Computed values

| formula | space group | system | theory | remark | result | expt. |
|---|---|---|---|---|---|---|
| monoclinic ordered Sn₀.₁₂₅Si₀.₈₇₅ | Cm | - | PBEsol | - | cell volume per atom 22 Å³ per atom | - |
| tetragonal BaCu₂O₂ | I4₁/amd | shear strain of +3% between the [100] and [001] directions | optB88-vdW | - | calculated bandgap 1.5 eV | - |
| MgHg2Cd3S3Te3 | P31m | - | HSE06 | - | directional harmonic mean hole mass ⟨1/m_h*⟩⁻¹ 0.264 mₑ; ΔH_mix relative to MgCdSTe (P3m1) and HgCdSTe (P3m1) -0.660 meV/atom | - |
| trigonal LiCaYF₆ | P3 | - | mBEEF | doubtful: the cell isn't fully relaxed | E_form -4.1 eV/atom | - |
| Y4AsP2Se | P2/m | -0.75% biaxial strain in the (001) plane | PET-OMat-S (machine-learned potential) | - | lowest optical-branch frequency at the BZ center (negative for an imaginary mode) 98.50 cm⁻¹ | - |
| triclinic V₂O₅ | P1̄ | 12 GPa | HSE06 | doubtful: the cell isn't fully relaxed | calculated bandgap 2.9 eV | V2O5 (orthorhombic layered (Pmmn)) at ambient pressure: optical gap 2.3 eV (single crystal, 300 K, transmission EELS) |
| MgTiZnGa | Pmmm | - | HSE06 | - | cell volume per atom 16 Å³ per atom | - |
| trigonal Pt₃Cd₂Cu | P3̄m1 | - | HISS | - | cell volume per atom 16 Å³ per atom | - |
| monoclinic Zn₃NCl₂I | Pm | - | PBEsol | without LO-TO splitting | ω_max(Γ) 592 cm⁻¹ | - |
| AgCuAl2O4 | P-6m2 | +0.5% biaxial strain in the (0001) plane | r²SCAN | - | cell volume per atom 11 Å³ per atom | - |
| orthorhombic LaLuAg₂Cu₂Zn₆ | Imm2 | +0.8% (010) biaxial strain | SevenNet-l3i5 (machine-learned potential) | - | strain energy 0.792 meV/atom; mean in-plane stress (negative in compression) 0.873 GPa | - |
| La2AlSi2 | Immm | - | HSE06 | - | density of electronic states g(E) within roughly 0.2 eV on either side of the Fermi level 0.521 states/eV per atom | - |
| hexagonal La2O3 | P-3m1 | +2.4% biaxial strain in the (10-10) plane, other dimensions held | r²SCAN | - | strain energy 13.66 meV/atom; mean in-plane stress (negative in compression) 5.546 GPa | - |
| monoclinic SnTeS₄ | P2/m | - | rev-vdW-DF2 | without LO-TO splitting | ω_max(Γ) 317 cm⁻¹ | - |
| triclinic CdHg₅S₂Se₄ | P1 | -0.5% (001) biaxial strain | r²SCAN+D3(BJ) | - | cell volume per atom 28 Å³ per atom | - |
| TiMo2Se6 | P3m1 | - | r²SCAN | - | density of electronic states g(E) within roughly 0.2 eV on either side of the Fermi level 0.156 states/eV per atom | - |